pyrochlore holmium dititanate
functional: DFT (r2SCAN)
K0: 210 GPa
measured: bulk modulus 193.5 GPa (single crystal, resonant ultrasound spectroscopy)